Calculated properties

As measured, BeO (P63mc) has a thermal conductivity of 250 W/(m K) (substrate).
Task: estimate the r²SCAN result for zincblende BeO.
Answer: direction-averaged lattice contribution to the thermal conductivity at room temperature 425.4 W m⁻¹ K⁻¹ and average lattice thermal conductivity of the isotopically pure crystal at room temperature 437.5 W m⁻¹ K⁻¹

Task: estimate the PET-MAD-S 1.6 (machine-learned potential) result for CdCaF4 in P4/mmm (1 + 1 superlattice).
Answer: direction-averaged lattice contribution to the thermal conductivity at room temperature 4.010 W m⁻¹ K⁻¹, basal-plane (⊥ c) lattice thermal conductivity at room temperature 4.063 W m⁻¹ K⁻¹, lattice thermal conductivity in the c direction at room temperature 3.904 W m⁻¹ K⁻¹ and average lattice thermal conductivity of the isotopically pure crystal at room temperature 4.022 W m⁻¹ K⁻¹

In experiments on Al2O3 (R-3c), the thermal conductivity is 30 W/(m K) (300 K). In experiments on Al2O3 (corundum, R-3c), the thermal conductivity is 0.3 W/(cm K) (in the basal plane, 298 K). In experiments on Al2O3 (sapphire, R-3c), the thermal conductivity is 35 W/(m K) (single crystal, along c, 311 K, high vacuum apparatus).
Q: What does PET-OMAD-S+D3(BJ) (machine-learned potential) give for Al2O3 in R-3?
A: The direction-averaged lattice contribution to the thermal conductivity at room temperature is 25.77 W m⁻¹ K⁻¹, the basal-plane (⊥ c) lattice thermal conductivity at room temperature is 28.66 W m⁻¹ K⁻¹, the lattice thermal conductivity in the c direction at room temperature is 20.00 W m⁻¹ K⁻¹ and the average lattice thermal conductivity of the isotopically pure crystal at room temperature is 25.80 W m⁻¹ K⁻¹.

Q: What does r²SCAN+D3(BJ) give for BiSeBr in P63mc (remark: doubtful: two programs disagree under rev-vdW-DF2)?
A: The direction-averaged lattice contribution to the thermal conductivity at room temperature is 2.310 W m⁻¹ K⁻¹, the basal-plane (⊥ c) lattice thermal conductivity at room temperature is 3.140 W m⁻¹ K⁻¹, the lattice thermal conductivity in the c direction at room temperature is 0.650 W m⁻¹ K⁻¹ and the average lattice thermal conductivity of the isotopically pure crystal at room temperature is 2.320 W m⁻¹ K⁻¹.

Task: estimate the r²SCAN result for Mg3Zn2O5 in Immm (at 6 GPa).
Answer: direction-averaged lattice contribution to the thermal conductivity at room temperature 18.08 W m⁻¹ K⁻¹ and average lattice thermal conductivity of the isotopically pure crystal at room temperature 18.54 W m⁻¹ K⁻¹

Experimentally, HgTe (F-43m) has a thermal conductivity of 2 W/(m K) (298 K, undoped). Experimentally, unstrained HgTe (sphalerite, F-43m) has a thermal conductivity of 2 W/(m K) (300 K).
Task: estimate the PBEsol result for cubic HgTe in F-43m (+1% uniaxial strain along [111]).
Answer: direction-averaged lattice contribution to the thermal conductivity at room temperature 2.206 W m⁻¹ K⁻¹, basal-plane (⊥ c) lattice thermal conductivity at room temperature 2.189 W m⁻¹ K⁻¹, lattice thermal conductivity in the c direction at room temperature 2.240 W m⁻¹ K⁻¹ and average lattice thermal conductivity of the isotopically pure crystal at room temperature 2.216 W m⁻¹ K⁻¹

Q: What does PET-OMAD-S (machine-learned potential) give for CdMg2Se3 in Cmc21?
A: The direction-averaged lattice contribution to the thermal conductivity at room temperature is 3.913 W m⁻¹ K⁻¹ and the average lattice thermal conductivity of the isotopically pure crystal at room temperature is 4.018 W m⁻¹ K⁻¹.

Q: What does PET-OMAD-S+D3(BJ) (machine-learned potential) give for HgCdS2 in P3m1 (3 + 3 superlattice)?
A: The direction-averaged lattice contribution to the thermal conductivity at room temperature is 1.219 W m⁻¹ K⁻¹, the basal-plane (⊥ c) lattice thermal conductivity at room temperature is 1.478 W m⁻¹ K⁻¹, the lattice thermal conductivity in the c direction at room temperature is 0.702 W m⁻¹ K⁻¹ and the average lattice thermal conductivity of the isotopically pure crystal at room temperature is 1.239 W m⁻¹ K⁻¹.

Q: What does r²SCAN give for ZnLiNaO2 in P3m1?
A: The direction-averaged lattice contribution to the thermal conductivity at room temperature is 5.774 W m⁻¹ K⁻¹, the basal-plane (⊥ c) lattice thermal conductivity at room temperature is 6.589 W m⁻¹ K⁻¹, the lattice thermal conductivity in the c direction at room temperature is 4.146 W m⁻¹ K⁻¹ and the average lattice thermal conductivity of the isotopically pure crystal at room temperature is 5.860 W m⁻¹ K⁻¹.

When WS2 (P63/mmc) is measured, the thermal conductivity is 53 W/(m K) (bilayer), the thermal conductivity is 124 W/(m K) (in the basal plane, 295 K) and the thermal conductivity is 2.9 W/(m K) (along c, 295 K, frequency-domain thermoreflectance).
Task: estimate the PET-OMAD-S+D3(BJ) (machine-learned potential) result for 2H-WS2 in P63/mmc.
Answer: direction-averaged lattice contribution to the thermal conductivity at room temperature 120.6 W m⁻¹ K⁻¹, basal-plane (⊥ c) lattice thermal conductivity at room temperature 177.4 W m⁻¹ K⁻¹, lattice thermal conductivity in the c direction at room temperature 7.064 W m⁻¹ K⁻¹ and average lattice thermal conductivity of the isotopically pure crystal at room temperature 155.0 W m⁻¹ K⁻¹

Task: estimate the PET-MAD-S 1.6+D3(BJ) (machine-learned potential) result for chalcopyrite MgSiP2 in I-42d.
Answer: direction-averaged lattice contribution to the thermal conductivity at room temperature 28.93 W m⁻¹ K⁻¹, basal-plane (⊥ c) lattice thermal conductivity at room temperature 29.53 W m⁻¹ K⁻¹, lattice thermal conductivity in the c direction at room temperature 27.72 W m⁻¹ K⁻¹ and average lattice thermal conductivity of the isotopically pure crystal at room temperature 29.69 W m⁻¹ K⁻¹

Experiment gives CaO (Fm-3m) a thermal conductivity of 30 W/(m K) (300 K).
Q: What does PBEsol give for CaO in F-43m?
A: The direction-averaged lattice contribution to the thermal conductivity at room temperature is 45.84 W m⁻¹ K⁻¹ and the average lattice thermal conductivity of the isotopically pure crystal at room temperature is 47.20 W m⁻¹ K⁻¹.